AgAuGa₂O₄ in P6̄m2 (at a temperature of 300 K) was studied in r²SCAN, where its lattice thermal conductivity equals 20 W/(m K), its isotopically pure lattice thermal conductivity equals 20 W/(m K), its lattice thermal conductivity in 100 nm grains equals 12 W/(m K), its lattice thermal diffusivity equals 7.3 mm²/s, its isochoric heat capacity equals 2.75 MJ/(m³ K) and its heat capacity weighted anharmonic linewidth percent of frequency equals 1.4.
Within r²SCAN, BaAu₂SnS₄ in C222₁ is found to have a refractive indices for light polarised (along a) of 2.816, a refractive indices for light polarised (along b) of 2.412 and a refractive indices for light polarised (along c) of 2.613.
Ag₂HgSiSe₃S in Cm was studied in r²SCAN+rVV10 and r²SCAN, where its elastic constant (C46) equals -1.3 GPa.
Within r²SCAN, BaNbSbO₆ in P3̄1c (at a temperature of 300 K) is found to have a frequency below which heat is carried (50%) of 57 cm-1 and a frequency below which heat is carried (90%) of 266 cm-1.
Within r²SCAN + spin-orbit coupling, electrons in the conduction band of glaserite-type K₃ScV₂O₈ is found to have a highest power factor over relaxation time (300 K) of 11 ×10¹⁰ W/(m K² s), a highest power factor over relaxation time (600 K) of 23 ×10¹⁰ W/(m K² s) and a highest power factor over relaxation time (900 K) of 32 ×10¹⁰ W/(m K² s).
ZnPdF₆ in R3̄ (at a temperature of 300 K) was studied in r²SCAN, where its median free path (heat carriers) equals 24 nm, its median speed (heat carriers) equals 2.9 km/s and its median lifetime (heat carriers) equals 8.0 ps.
MgNb₃Ru₄ in I4/mmm was studied in r²SCAN, where its plasma energy equals 3.4 eV, its root mean square Fermi speed equals 0.41 ×10⁶ m/s, its coupling weighted logarithmic mean phonon energy equals 16 meV, its coupling weighted root mean square phonon energy equals 18 meV, its lambda times mean square phonon energy equals 210 meV² and its phonon energy below which half of lambda lies equals 16 meV.
RuAsP in P2/m was studied in r²SCAN, where its vibrational free energy (50 K) equals 47 meV/atom, its vibrational free energy (100 K) equals 46 meV/atom, its vibrational free energy (200 K) equals 35 meV/atom, its vibrational free energy (298 K) equals 16 meV/atom, its vibrational free energy (600 K) equals -85 meV/atom and its vibrational free energy (1000 K) equals -277 meV/atom.
Within r²SCAN, Mg₂ScTaO₆ in R3 is found to have a static dielectric constant of 17.9.
Electrons in Ca2MgBiSb in Cmc21 was studied in HSE06 + spin-orbit coupling, where its highest power factor over relaxation time (300 K) equals 3.9 ×10¹⁰ W/(m K² s), its highest power factor over relaxation time (600 K) equals 10 ×10¹⁰ W/(m K² s) and its highest power factor over relaxation time (900 K) equals 18 ×10¹⁰ W/(m K² s).
Hole transport in Y₂ZnS₄ in Pnma was studied in r²SCAN + spin-orbit coupling, where its Seebeck coefficient at 600 K (doping 1e+18 per cm³) equals 627 μV/K, its Seebeck coefficient at 600 K (doping 1e+19 per cm³) equals 430 μV/K, its Seebeck coefficient at 600 K (doping 1e+20 per cm³) equals 242 μV/K and its Seebeck coefficient at 600 K (doping 1e+21 per cm³) equals 87 μV/K.
Within r²SCAN+U, NaFe₃(SO₄)₂(OH)₆ in C2 is found to have a volume of 9.9 Å³/atom. As measured, NaFe3(SO4)2(OH)6 (R-3m) has a volume of 9.86 Å³/atom (diffraction).